Relaxed structures from a DFT study of interstitial N in SrBi2Ta2O9 (Cmc21)

They can include metastable forms and reference structures, such as a clean host or a free molecule. Learned potentials proposed many of the starting structures, and made any amorphous part.

A periodic cell (Bi36NO162Sr18Ta36, charge +4, atomic moments summing to 0.8 μB), relaxed in r2SCAN with forces of up to 0.11 eV/Å left:
253
Lattice="12.5713 8.3291 0 12.5713 -8.3291 0 0 0 -16.6749" pbc="T T T"
Bi 7.541 -1.199 -16.274
Bi 5.03 1.553 -16.301
Bi 20.071 1.557 -16.261
Bi 7.558 4.313 -16.267
Bi 17.587 -1.263 -16.248
Bi 17.559 4.345 -16.244
O 10.476 -2.671 -15.518
O 14.656 -2.703 -15.516
O 2.093 0.09 -15.511
O 23.036 0.103 -15.515
O 10.466 2.873 -15.515
O 14.683 2.875 -15.516
O 10.851 -5.479 -15.393
O 14.271 -5.485 -15.412
O 10.889 0.078 -15.398
O 14.267 0.066 -15.393
O 10.871 5.622 -15.383
O 14.274 5.628 -15.403
O 6.295 -2.675 -15.089
O 18.845 -2.7 -15.089
O 6.262 0.099 -15.093
O 18.855 0.085 -15.071
O 6.298 2.863 -15.093
O 18.79 2.869 -15.076
O 12.567 -7.148 -14.069
O 12.575 -1.613 -14.074
O 8.626 -0.983 -14.105
O 16.514 -1.018 -14.098
O 3.954 1.784 -14.098
O 21.175 1.777 -14.099
O 12.576 3.941 -14.074
O 8.619 4.557 -14.081
O 16.514 4.567 -14.1
Ta 10.457 -6.91 -13.997
Ta 14.673 -6.906 -14.012
Sr 12.576 -4.144 -13.973
Ta 14.653 -1.37 -13.996
Ta 10.482 -1.345 -14.009
Sr 12.562 1.416 -13.963
Ta 10.474 4.19 -14.005
Ta 14.653 4.199 -13.998
Sr 12.575 6.979 -13.981
Bi 7.549 1.233 -13.556
Bi 7.525 -4.307 -13.54
Bi 17.581 -4.326 -13.534
Bi 20.119 -1.55 -13.521
Bi 5.012 -1.537 -13.524
Bi 17.563 1.22 -13.538
O 10.474 -2.834 -12.738
O 14.681 -2.836 -12.715
O 23.027 -0.062 -12.734
O 2.107 -0.044 -12.721
O 10.459 2.709 -12.733
O 14.682 2.719 -12.729
O 10.866 -5.586 -12.614
O 14.283 -5.578 -12.624
O 10.873 -0.036 -12.614
O 14.27 -0.035 -12.617
O 10.879 5.514 -12.614
O 14.274 5.526 -12.616
O 18.826 2.683 -12.354
O 6.281 -2.857 -12.335
O 18.83 -2.848 -12.329
O 6.265 -0.052 -12.329
O 18.868 -0.061 -12.306
O 6.314 2.716 -12.332
Sr 12.598 -6.929 -11.251
O 16.531 -4.551 -11.328
O 8.612 -4.512 -11.344
O 12.582 -3.925 -11.266
O 21.186 -1.756 -11.328
O 3.952 -1.743 -11.331
O 8.613 0.995 -11.323
O 16.522 1.017 -11.326
O 12.565 1.637 -11.273
O 12.577 7.206 -11.284
Ta 14.679 -4.165 -11.22
Ta 10.455 -4.145 -11.246
Ta 2.095 -1.377 -11.227
Sr 12.574 -1.385 -11.201
Ta 10.466 1.394 -11.226
Ta 14.673 1.392 -11.225
Sr 12.574 4.168 -11.202
Ta 10.468 6.93 -11.239
Bi 7.563 -1.157 -10.788
Bi 17.593 -1.186 -10.762
Bi 5.045 1.569 -10.808
Bi 20.046 1.574 -10.833
Bi 7.537 4.32 -10.832
Bi 17.542 4.369 -10.81
O 10.453 -2.691 -9.955
O 23.031 0.085 -9.954
O 10.413 2.874 -9.957
O 14.722 -2.702 -9.926
O 2.142 0.082 -9.925
O 14.686 2.863 -9.948
O 10.847 -5.495 -9.84
O 14.293 -5.507 -9.829
O 10.857 0.07 -9.838
O 14.309 0.058 -9.832
O 10.862 5.624 -9.841
O 14.277 5.613 -9.845
O 18.846 -2.707 -9.589
O 6.24 -2.633 -9.584
O 18.842 0.126 -9.562
O 6.323 2.861 -9.586
O 18.847 2.948 -9.642
O 6.265 0.088 -9.547
O 12.577 -1.601 -8.552
O 8.607 -1.031 -8.554
O 16.521 4.563 -8.553
O 12.593 -7.192 -8.518
Ta 10.606 -6.923 -8.496
Sr 12.591 -4.115 -8.451
Ta 10.471 -1.348 -8.46
O 3.997 1.785 -8.518
O 12.547 3.938 -8.537
Ta 10.487 4.187 -8.453
Ta 14.686 4.197 -8.452
O 8.621 4.618 -8.513
Sr 12.589 6.936 -8.45
Ta 14.664 -1.355 -8.44
O 16.531 -0.995 -8.427
Ta 2.159 1.42 -8.446
Sr 12.575 1.41 -8.431
O 21.228 1.717 -8.361
Bi 7.462 -4.1 -8.185
Bi 17.608 -4.366 -8.06
Bi 20.178 -1.657 -8.116
Bi 5.024 -1.441 -8.055
Bi 7.565 1.232 -7.972
Bi 17.543 1.238 -7.997
O 10.522 -2.824 -7.176
O 23.077 -0.041 -7.155
O 10.437 2.721 -7.176
O 14.656 2.725 -7.171
O 10.937 -5.603 -7.062
O 14.281 -5.583 -7.061
O 14.615 -2.831 -7.142
O 2.17 -0.05 -7.146
O 10.861 -0.034 -7.069
O 14.237 -0.033 -7.057
O 10.915 5.524 -7.067
O 14.264 5.527 -7.063
O 18.948 2.694 -6.959
O 6.259 -2.799 -6.861
O 18.796 -2.796 -6.825
O 18.905 -0.053 -6.791
O 6.243 -0.026 -6.769
O 6.326 2.728 -6.809
Bi 20.626 1.568 -6.264
O 8.658 -4.6 -5.983
O 21.211 -1.767 -5.875
O 16.516 1.01 -5.859
O 16.544 -4.464 -5.792
O 8.612 1.001 -5.78
Sr 12.603 -6.918 -5.672
Ta 14.699 -4.161 -5.665
Ta 10.493 -4.143 -5.698
O 3.941 -1.869 -5.698
Ta 10.478 1.391 -5.674
Ta 14.687 1.382 -5.681
O 12.548 1.634 -5.73
Sr 12.577 4.144 -5.657
Ta 10.465 6.919 -5.688
Ta 14.623 6.944 -5.657
O 12.607 7.223 -5.712
O 12.547 -3.959 -5.647
Sr 12.568 -1.383 -5.648
Bi 17.656 -1.369 -5.507
Bi 5.114 1.628 -5.249
Bi 17.548 4.575 -5.246
Bi 7.599 -1.134 -5.148
Bi 7.604 4.409 -5.124
O 10.388 -2.694 -4.408
O 14.706 -2.692 -4.382
O 2.132 0.086 -4.365
O 22.938 0.08 -4.406
O 10.432 2.87 -4.399
O 14.672 2.858 -4.399
O 10.711 -5.514 -4.271
O 14.307 -5.518 -4.27
O 10.85 0.061 -4.287
O 14.285 0.058 -4.285
O 10.88 5.619 -4.29
O 14.244 5.603 -4.281
O 18.916 -2.456 -4.087
O 6.325 -2.68 -3.982
O 6.288 0.152 -3.996
O 6.32 2.95 -3.991
O 19.236 2.626 -3.87
O 19.277 0.396 -3.751
N 19.972 1.529 -3.735
O 16.526 4.587 -3.054
O 12.474 -7.183 -2.982
O 12.537 -1.617 -2.973
O 8.61 -0.974 -3.01
O 8.615 4.596 -3.032
Ta 10.593 -6.968 -2.911
Sr 12.561 -4.124 -2.89
Ta 10.478 -1.362 -2.893
Ta 14.718 -1.342 -2.898
O 16.545 -0.931 -2.914
Ta 2.206 1.43 -2.883
Sr 12.568 1.398 -2.894
O 4.013 1.763 -2.861
O 12.551 3.932 -2.94
Ta 10.488 4.183 -2.889
Ta 14.691 4.181 -2.899
Sr 12.587 6.915 -2.852
O 20.959 1.613 -2.807
Bi 5.023 -1.493 -2.386
Bi 7.541 1.252 -2.392
Bi 17.595 -4.316 -2.344
Bi 20.187 -1.557 -2.277
Bi 7.589 -4.169 -2.174
Bi 17.427 1.191 -2.175
O 10.413 -2.851 -1.629
O 14.662 -2.834 -1.622
O 22.969 -0.088 -1.629
O 2.049 -0.047 -1.621
O 10.423 2.707 -1.619
O 14.741 2.703 -1.632
O 10.738 -5.618 -1.51
O 14.226 -5.601 -1.526
O 10.848 -0.035 -1.492
O 14.256 -0.036 -1.508
O 10.835 5.509 -1.495
O 14.285 5.505 -1.503
O 18.857 -2.875 -1.19
O 6.283 -2.783 -1.161
O 6.271 -0.053 -1.2
O 6.3 2.707 -1.187
O 18.801 2.76 -1.155
O 18.838 -0.086 -1.133
O 16.506 -4.53 -0.257
O 12.534 -3.938 -0.223
O 21.183 -1.764 -0.156
O 3.949 -1.696 -0.243
O 8.598 1.04 -0.164
O 16.497 1.016 -0.203
O 12.586 1.665 -0.206
O 12.547 7.19 -0.201
Sr 12.573 -6.934 -0.061
O 8.58 -4.445 -0.149
Ta 10.479 -4.153 -0.094
Ta 14.656 -4.161 -0.131
Ta 2.096 -1.383 -0.116
Sr 12.569 -1.393 -0.106
Ta 23.048 -1.383 -0.09
Ta 10.437 1.388 -0.111
Ta 14.587 1.4 -0.095
Sr 12.56 4.191 -0.088

A periodic cell (Bi36NO162Sr18Ta36, charge -3), relaxed in r2SCAN:
253
Lattice="12.5713 8.3291 0 12.5713 -8.3291 0 0 0 -16.6749" pbc="T T T"
Bi 7.537 -1.188 -16.324
Bi 17.632 -1.216 -16.335
Bi 5.036 1.601 -16.338
Bi 20.132 1.593 -16.313
Bi 7.551 4.349 -16.342
Bi 17.606 4.364 -16.304
O 10.447 -2.707 -15.484
O 14.684 -2.691 -15.515
O 2.127 0.103 -15.53
O 23.029 0.07 -15.504
O 10.465 2.823 -15.451
O 14.697 2.867 -15.52
O 10.854 -5.501 -15.41
O 14.262 -5.489 -15.392
O 10.891 0.044 -15.397
O 14.27 0.057 -15.386
O 10.892 5.596 -15.398
O 14.261 5.623 -15.383
O 6.314 -2.675 -15.11
O 18.862 -2.678 -15.128
O 6.27 0.114 -15.124
O 18.887 0.101 -15.13
O 6.309 2.881 -15.122
O 18.856 2.886 -15.117
O 12.573 -7.166 -14.09
O 12.567 -1.632 -14.071
O 8.627 -0.988 -14.114
O 16.522 -0.998 -14.094
O 3.951 1.786 -14.124
O 21.186 1.764 -14.111
O 12.58 3.923 -14.081
O 8.635 4.559 -14.094
O 16.52 4.551 -14.119
Ta 10.465 -6.926 -13.997
Ta 14.68 -6.911 -14.018
Sr 12.557 -4.154 -14.003
Ta 10.469 -1.363 -14.002
Ta 14.679 -1.374 -14.014
Sr 12.57 1.409 -13.985
Ta 10.479 4.196 -14.002
Ta 14.669 4.196 -14.01
Sr 12.564 6.976 -13.976
Bi 7.528 1.234 -13.552
Bi 17.619 1.225 -13.56
Bi 7.539 -4.316 -13.507
Bi 17.611 -4.328 -13.519
Bi 20.128 -1.557 -13.54
Bi 5.039 -1.548 -13.518
O 2.104 -0.071 -12.763
O 10.451 -2.812 -12.694
O 14.68 -2.838 -12.727
O 23.056 -0.045 -12.719
O 14.677 2.705 -12.746
O 10.871 -5.579 -12.626
O 14.274 -5.601 -12.614
O 10.874 -0.008 -12.628
O 14.252 -0.04 -12.631
O 10.485 2.774 -12.641
O 10.893 5.537 -12.634
O 14.273 5.506 -12.613
O 18.834 -2.831 -12.353
O 6.271 -0.067 -12.356
O 18.883 -0.079 -12.351
O 6.291 2.677 -12.35
O 6.303 -2.855 -12.327
O 18.851 2.678 -12.347
O 21.18 -1.757 -11.355
O 3.972 -1.74 -11.372
O 16.544 1.027 -11.394
O 8.63 -4.529 -11.32
O 16.52 -4.497 -11.333
O 12.572 -3.914 -11.316
O 8.617 1.024 -11.336
Ta 14.701 1.38 -11.254
O 12.586 7.183 -11.269
Sr 12.561 -6.958 -11.217
Ta 10.48 -4.168 -11.217
Ta 14.672 -4.174 -11.229
Ta 2.12 -1.379 -11.233
Sr 12.578 -1.397 -11.216
Ta 10.455 1.387 -11.208
O 12.577 1.642 -11.243
Sr 12.551 4.18 -11.194
Ta 10.472 6.887 -11.178
Bi 17.603 -1.205 -10.79
Bi 20.093 1.563 -10.752
Bi 7.518 -1.206 -10.726
Bi 5.063 1.55 -10.717
Bi 17.561 4.344 -10.687
Bi 7.591 4.385 -10.714
O 2.157 0.121 -9.987
O 14.749 2.822 -9.955
O 10.509 -2.733 -9.905
O 14.668 -2.713 -9.937
O 10.866 0.007 -9.878
O 14.349 0.019 -9.879
O 23.026 0.078 -9.945
O 10.894 -5.511 -9.842
O 14.257 -5.489 -9.832
O 10.407 2.762 -9.797
O 10.818 5.589 -9.843
O 14.374 5.659 -9.841
O 18.814 -2.655 -9.592
O 6.17 0.003 -9.597
O 18.849 0.106 -9.584
O 18.843 2.883 -9.562
O 6.306 -2.705 -9.525
O 6.312 2.898 -9.52
O 12.658 4.047 -8.707
O 8.601 4.75 -8.704
O 8.618 -1.098 -8.566
O 16.52 4.53 -8.593
O 12.585 -7.214 -8.528
Ta 10.477 -6.928 -8.453
O 12.59 -1.584 -8.501
O 16.541 -1.031 -8.517
Sr 12.664 1.375 -8.545
O 3.94 1.803 -8.528
O 21.204 1.765 -8.543
Ta 14.628 4.175 -8.456
Ta 14.657 -6.926 -8.449
Sr 12.572 -4.117 -8.426
Ta 14.687 -1.377 -8.437
Ta 10.463 -1.348 -8.439
Sr 12.55 6.88 -8.442
Ta 10.371 4.022 -8.247
Bi 7.515 -4.335 -7.978
Bi 17.559 -4.339 -8.001
Bi 20.137 -1.56 -8.031
Bi 5.053 -1.518 -7.967
Bi 17.562 1.167 -7.905
Bi 7.662 1.365 -7.792
O 14.697 -2.861 -7.179
O 2.128 -0.084 -7.186
O 23.052 -0.07 -7.163
O 14.603 2.708 -7.16
O 10.9 -5.584 -7.074
O 14.247 -5.606 -7.053
O 10.491 -2.793 -7.123
O 14.284 -0.037 -7.067
O 10.829 0.066 -7.115
O 11.395 2.735 -7.1
O 10.919 5.474 -7.052
O 14.302 5.499 -7.036
N 9.123 2.967 -6.918
O 6.28 -2.892 -6.777
O 18.908 -2.936 -6.844
O 18.836 2.673 -6.772
O 6.222 -0.108 -6.684
O 18.863 -0.118 -6.747
O 6.231 2.69 -6.725
O 21.224 -1.838 -5.868
O 8.64 -4.554 -5.776
O 16.505 -4.55 -5.77
O 16.524 1.003 -5.796
Ta 10.388 1.59 -5.825
Sr 12.57 -6.967 -5.653
Ta 10.482 -4.168 -5.664
Ta 14.663 -4.166 -5.66
O 12.578 -3.88 -5.727
O 3.961 -1.761 -5.709
Ta 2.12 -1.398 -5.664
O 8.555 0.83 -5.716
Ta 10.482 6.912 -5.678
O 12.572 7.162 -5.72
Sr 12.52 -1.297 -5.639
Ta 14.643 1.39 -5.645
Sr 12.643 4.158 -5.578
O 12.641 1.492 -5.461
Bi 7.656 4.155 -5.491
Bi 7.553 -1.209 -5.221
Bi 4.998 1.486 -5.161
Bi 20.103 1.56 -5.207
Bi 17.585 4.337 -5.175
Bi 17.606 -1.246 -5.135
O 10.451 -2.735 -4.35
O 14.72 -2.706 -4.378
O 2.108 0.109 -4.422
O 23.001 0.053 -4.396
O 14.775 2.898 -4.406
O 10.899 -5.517 -4.298
O 14.249 -5.491 -4.27
O 10.737 0.059 -4.3
O 10.446 2.847 -4.34
O 10.841 5.598 -4.257
O 14.417 0.034 -4.247
O 14.308 5.641 -4.24
O 6.278 -2.724 -3.958
O 6.253 0.039 -3.957
O 18.877 0.09 -3.992
O 6.324 2.771 -3.999
O 18.839 2.857 -4.004
O 18.781 -2.683 -3.914
O 12.563 -7.206 -2.973
O 12.586 -1.574 -2.999
O 3.936 1.744 -2.994
O 21.201 1.787 -3.009
O 12.61 3.92 -2.966
Ta 10.471 -6.926 -2.897
Ta 14.66 -6.921 -2.89
Sr 12.55 -4.105 -2.871
Ta 14.685 -1.368 -2.88
Ta 10.43 -1.296 -2.948
O 8.57 -1.062 -2.905
O 16.553 -1.034 -2.909
Sr 12.532 1.377 -2.905
Ta 10.449 4.193 -2.857
Ta 14.681 4.174 -2.867
O 16.535 4.556 -2.936
Sr 12.579 6.946 -2.863
O 8.632 4.547 -2.776
Bi 17.685 -4.305 -2.524
Bi 20.103 -1.616 -2.482
Bi 7.529 -4.317 -2.429
Bi 5.033 -1.572 -2.426
Bi 7.518 1.217 -2.447
Bi 17.608 1.202 -2.395
O 14.652 -2.867 -1.613
O 10.513 -2.82 -1.597
O 2.113 -0.093 -1.637
O 23.024 -0.07 -1.612
O 10.514 2.726 -1.563
O 14.697 2.685 -1.618
O 10.875 -5.598 -1.517
O 14.256 -5.611 -1.493
O 14.267 -0.061 -1.478
O 10.868 -0.032 -1.495
O 10.938 5.52 -1.49
O 14.271 5.494 -1.471
O 18.844 -2.869 -1.2
O 6.312 -2.847 -1.199
O 6.257 -0.067 -1.207
O 18.891 -0.099 -1.218
O 6.328 2.709 -1.233
O 18.844 2.693 -1.223
O 8.622 -4.534 -0.238
O 16.52 -4.546 -0.181
O 12.566 -3.928 -0.158
O 3.947 -1.774 -0.184
O 21.216 -1.799 -0.19
O 8.628 1.026 -0.184
O 16.523 1.003 -0.212
O 12.583 7.21 -0.165
Sr 12.553 -6.929 -0.079
Ta 14.688 -4.176 -0.117
Ta 10.473 -4.146 -0.134
Ta 2.101 -1.387 -0.108
Sr 12.554 -1.404 -0.106
Ta 10.473 1.374 -0.103
Ta 14.668 1.373 -0.107
O 12.587 1.632 -0.149
Sr 12.576 4.146 -0.085
Ta 10.475 6.933 -0.112

A periodic cell (Bi16NO72Sr8Ta16, charge -3), relaxed in r2SCAN with forces of up to 0.24 eV/Å left:
113
Lattice="0 0 -11.1166 0 11.1055 -5.5583 12.5713 -2.7764 0" pbc="T T T"
O 10.461 8.428 -15.576
O 1.68 8.328 -15.396
O 6.382 8.349 -15.178
O 8.628 4.453 -14.097
O 0.008 6.668 -14.054
O 3.952 7.309 -14.122
Ta 10.47 4.141 -14.021
Ta 2.12 6.925 -13.982
Sr 0.049 9.694 -13.916
Bi 5.114 4.025 -13.558
Bi 5.039 9.548 -13.578
Bi 7.554 6.797 -13.471
O 10.491 2.617 -12.788
O 10.407 8.161 -12.81
O 2.122 5.436 -12.72
O 1.753 2.708 -12.61
O 10.843 5.432 -12.602
O 1.724 8.223 -12.557
O 6.336 5.404 -12.356
O 6.4 8.348 -12.402
O 6.334 2.686 -12.347
O 3.979 9.5 -11.635
O 8.634 0.997 -11.382
O 12.552 1.53 -11.319
Sr 12.49 4.038 -11.268
O 8.62 6.564 -11.35
O 12.507 7.183 -11.329
Ta 10.488 1.331 -11.228
Sr 0.046 1.358 -11.179
O 3.984 3.845 -11.202
Ta 2.131 4.108 -11.196
Ta 10.507 6.905 -11.218
Ta 2.181 9.523 -11.046
Bi 7.597 -1.242 -10.735
Bi 5.087 1.563 -10.719
Bi 7.599 4.319 -10.748
Bi 4.877 7.099 -10.446
O 10.434 2.847 -10.005
O 1.957 5.609 -9.982
O 10.443 8.416 -9.993
O 2.038 -0.022 -9.887
O 1.156 8.252 -9.891
O 10.856 0.053 -9.807
O 1.744 2.774 -9.821
O 10.801 5.587 -9.814
O 6.339 0.087 -9.578
O 6.411 2.794 -9.581
O 6.368 5.593 -9.523
O 6.315 8.428 -9.514
O 3.344 8.553 -9.52
O 8.634 -1.054 -8.574
Ta 2.176 7.037 -8.561
O 12.548 -1.656 -8.524
O 3.969 1.525 -8.545
O 8.631 4.512 -8.492
Ta 10.48 -1.413 -8.431
Ta 2.136 1.295 -8.375
O 12.493 3.837 -8.42
Sr 0.042 4.14 -8.416
Ta 10.505 4.123 -8.424
N 4.083 6.495 -8.383
Sr 12.526 6.957 -8.391
Bi 7.513 1.345 -8.002
Bi 4.906 4.425 -8.031
Bi 7.646 6.77 -7.951
Bi 5.08 9.604 -7.985
O 10.376 2.57 -7.226
O 10.439 8.154 -7.244
O 2.01 -0.072 -7.052
O 1.735 2.719 -7.064
O 1.935 5.514 -7.123
O 1.742 8.282 -7.09
O 10.872 -0.139 -7.01
O 10.852 5.423 -7.008
O 6.254 -0.02 -6.797
O 6.331 5.492 -6.757
O 6.349 8.233 -6.792
O 6.417 2.7 -6.675
O 3.971 3.976 -5.848
O 8.633 6.56 -5.785
O 12.557 7.144 -5.766
O 8.625 0.939 -5.695
Ta 10.463 1.334 -5.664
O 12.543 1.562 -5.696
Ta 2.108 4.192 -5.722
Sr 0.054 6.888 -5.683
Ta 10.492 6.908 -5.656
O 3.961 9.324 -5.709
Ta 2.118 9.671 -5.667
Sr 0.071 1.336 -5.621
Bi 7.49 -1.238 -5.297
Bi 5.106 1.557 -5.321
Bi 7.533 4.27 -5.213
Bi 5.086 7.093 -5.244
O 10.464 2.863 -4.454
O 2.05 -0.037 -4.311
O 1.778 2.778 -4.298
O 2.081 5.574 -4.343
O 10.86 0.039 -4.233
O 10.875 5.606 -4.248
O 6.239 0.066 -4.04
O 6.3 2.846 -3.988
O 6.254 5.572 -3.994
O 3.981 1.661 -2.962
O 12.569 -1.63 -2.944
Ta 10.457 -1.396 -2.887
O 8.613 -1.025 -2.939
Ta 2.151 1.382 -2.895
Sr 0.045 4.122 -2.88
Bi 7.565 1.198 -2.421
O 2.108 -0.061 -1.543
O 10.864 -0.143 -1.456
O 6.314 -0.068 -1.209

A periodic cell (Bi16NO72Sr8Ta16, charge -1), relaxed in r2SCAN with forces of up to 0.12 eV/Å left:
113
Lattice="0 0 -11.1166 0 11.1055 -5.5583 12.5713 -2.7764 0" pbc="T T T"
O 10.483 8.398 -15.49
O 1.688 8.38 -15.377
O 6.243 8.405 -15.158
O 8.597 4.543 -14.158
O 3.932 7.319 -14.099
O 12.541 3.946 -14.003
Ta 10.431 4.18 -13.999
Ta 2.096 6.956 -13.993
Sr 12.55 6.951 -13.944
Bi 7.457 6.848 -13.682
Bi 4.945 9.545 -13.573
Bi 5.053 3.978 -13.528
O 10.424 2.696 -12.721
O 2.118 5.455 -12.74
O 10.632 8.286 -12.716
O 1.719 2.716 -12.583
O 10.721 5.51 -12.556
O 1.702 8.259 -12.593
O 6.268 2.633 -12.353
O 6.196 8.238 -12.424
O 6.361 5.497 -12.33
O 8.506 7.37 -11.527
O 8.608 0.979 -11.314
O 3.968 3.798 -11.307
O -0.001 4.398 -11.283
O 3.936 9.294 -11.323
O 0.019 9.905 -11.262
Sr 12.563 -1.387 -11.182
Ta 10.447 1.369 -11.212
Ta 2.112 4.155 -11.212
Sr 12.567 4.151 -11.201
Ta 10.455 6.928 -11.162
Ta 2.083 9.691 -11.196
Bi 7.502 -1.238 -10.801
Bi 5.01 7.1 -10.811
Bi 5.009 1.562 -10.726
Bi 7.586 4.337 -10.741
N 8.662 6.382 -10.459
O 2.15 0.071 -9.955
O 2.117 5.642 -9.959
O 10.451 2.849 -9.941
O 10.614 8.418 -9.908
O 10.852 0.051 -9.82
O 1.736 2.837 -9.819
O 11.036 5.55 -9.775
O 1.712 8.369 -9.8
O 6.257 0.056 -9.573
O 6.311 8.349 -9.596
O 6.282 2.812 -9.494
O 6.176 5.546 -9.528
O 0.041 1.168 -8.558
O 8.612 -1.084 -8.49
O 3.951 1.722 -8.536
O 8.631 4.52 -8.52
O 3.957 7.314 -8.525
Ta 10.464 -1.393 -8.42
Ta 2.094 1.387 -8.428
Sr 0 4.144 -8.411
Ta 10.499 4.187 -8.442
O 0.027 6.634 -8.444
Ta 2.104 6.936 -8.421
Sr 0.009 9.739 -8.394
Bi 7.546 6.721 -8.169
Bi 7.491 1.203 -7.991
Bi 5.024 3.986 -7.984
Bi 5.01 9.509 -7.982
O 2.105 -0.108 -7.172
O 10.464 2.69 -7.157
O 2.178 5.432 -7.173
O 10.437 8.249 -7.149
O 10.887 -0.05 -7.046
O 1.713 2.7 -7.028
O 10.862 5.495 -7.022
O 1.695 8.245 -7.031
O 6.212 -0.097 -6.804
O 6.291 2.673 -6.758
O 6.239 5.447 -6.788
O 6.293 8.245 -6.796
O 8.624 0.985 -5.759
O 3.939 9.306 -5.795
Ta 10.465 1.374 -5.669
O 3.942 3.76 -5.684
O 0.004 4.405 -5.74
Ta 2.087 9.705 -5.657
O 0.021 9.969 -5.738
Sr 12.556 -1.423 -5.632
Ta 2.095 4.141 -5.646
Sr 12.556 4.149 -5.621
O 8.62 6.542 -5.644
Ta 10.443 6.925 -5.647
Bi 7.518 -1.227 -5.251
Bi 5.02 7.099 -5.31
Bi 5.008 1.577 -5.183
Bi 7.523 4.355 -5.243
O 2.124 0.081 -4.39
O 10.464 2.848 -4.377
O 2.064 5.63 -4.384
O 10.887 0.055 -4.257
O 1.669 2.82 -4.257
O 10.9 5.606 -4.247
O 6.244 0.07 -3.995
O 6.308 2.856 -3.987
O 6.216 5.632 -4.039
O 8.622 -1.064 -3.024
O 3.942 1.819 -2.986
Ta 10.47 -1.373 -2.877
O 0.029 1.156 -2.886
Ta 2.093 1.407 -2.869
Sr 12.562 1.408 -2.844
Bi 7.502 1.2 -2.443
O 2.154 -0.102 -1.628
O 10.865 -0.053 -1.483
O 6.259 -0.117 -1.226

A periodic cell (Bi16NO72Sr8Ta16, charge -1), relaxed in r2SCAN with forces of up to 0.46 eV/Å left:
113
Lattice="0 0 -11.1166 0 11.1055 -5.5583 12.5713 -2.7764 0" pbc="T T T"
O 3.939 9.195 -16.054
O 10.473 8.441 -15.552
O 1.577 8.334 -15.359
O 6.388 8.35 -15.101
O 8.622 4.521 -14.114
O 3.953 7.28 -14.071
O 12.536 3.884 -14.042
Ta 10.485 4.176 -13.996
Ta 2.093 6.981 -14.016
Sr 0.001 9.754 -13.975
Bi 5.071 9.503 -13.603
Bi 5.057 3.973 -13.521
Bi 7.588 6.743 -13.515
O 10.404 2.652 -12.772
O 10.408 8.214 -12.78
O 2.066 5.501 -12.713
O 1.667 2.758 -12.63
O 10.871 5.477 -12.596
O 1.695 8.295 -12.606
O 6.364 2.688 -12.369
O 6.349 8.23 -12.351
O 6.286 5.45 -12.325
O 3.945 3.82 -11.384
O 8.636 0.98 -11.274
O 12.556 1.644 -11.293
O 8.631 6.531 -11.313
O 12.557 7.206 -11.299
O 3.956 9.328 -11.304
Sr 0.015 1.371 -11.202
Ta 10.483 1.383 -11.22
Ta 2.111 4.167 -11.246
Sr 0.024 6.942 -11.197
Ta 10.475 6.939 -11.225
Ta 2.121 9.716 -11.224
Bi 5.058 1.4 -10.879
Bi 7.611 -1.234 -10.767
Bi 5.072 7.133 -10.778
Bi 7.54 4.294 -10.749
O 10.477 2.895 -9.983
O 10.416 8.44 -9.998
O 1.935 0.061 -9.876
O 2.111 5.623 -9.932
O 10.891 0.073 -9.819
O 1.705 2.827 -9.843
O 10.892 5.628 -9.822
O 1.691 8.39 -9.825
O 6.272 0.028 -9.612
O 6.406 8.376 -9.606
O 6.342 2.821 -9.542
O 6.261 5.601 -9.542
O 8.622 -1.003 -8.611
O 3.96 1.697 -8.56
O 3.977 7.338 -8.598
O 12.533 -1.598 -8.456
Ta 10.476 4.199 -8.453
O 8.631 4.566 -8.538
O 0.03 6.738 -8.472
Ta 2.139 6.967 -8.451
Ta 10.488 -1.366 -8.445
Ta 2.116 1.417 -8.446
Sr 0.016 4.194 -8.42
Sr 0.021 9.746 -8.406
Bi 7.554 1.212 -8.016
Bi 5.069 3.956 -8.042
Bi 7.503 6.775 -7.988
Bi 5.05 9.634 -8.011
O 10.47 2.682 -7.229
O 2.148 5.495 -7.165
O 10.447 8.23 -7.216
O 2.109 -0.043 -7.133
O 1.709 2.749 -7.067
O 10.831 -0.066 -7.038
O 10.86 5.489 -7.04
O 1.837 8.293 -7.01
O 6.287 -0.081 -6.812
O 6.319 2.671 -6.791
O 6.272 5.439 -6.777
O 6.219 8.255 -6.778
N 4.014 10.164 -5.998
O 8.617 1.06 -5.796
O 3.969 3.781 -5.766
O 0.002 4.411 -5.752
O 8.617 6.571 -5.755
O 12.55 7.156 -5.754
Ta 10.469 1.402 -5.677
Ta 2.134 4.162 -5.67
Sr 0.01 6.944 -5.653
Ta 10.473 6.933 -5.665
Sr 0.011 1.407 -5.647
Ta 2.095 9.73 -5.634
Bi 5.09 1.547 -5.25
Bi 7.599 -1.217 -5.224
Bi 7.576 4.332 -5.194
Bi 5.076 7.041 -5.166
O 2.116 0.063 -4.364
O 10.451 2.902 -4.442
O 2.113 5.62 -4.379
O 10.836 0.099 -4.277
O 1.725 2.828 -4.286
O 10.857 5.626 -4.258
O 6.361 0.136 -4.061
O 6.323 2.851 -4.019
O 6.306 5.61 -3.98
O 12.519 -1.588 -3.039
O 8.624 -0.987 -3.024
Ta 10.483 -1.37 -2.895
Ta 2.103 1.407 -2.878
O 3.96 1.705 -2.888
Sr 0.006 4.169 -2.874
Bi 7.627 1.245 -2.487
O 1.888 0 -1.604
O 10.864 -0.071 -1.482
O 6.38 -0.044 -1.293
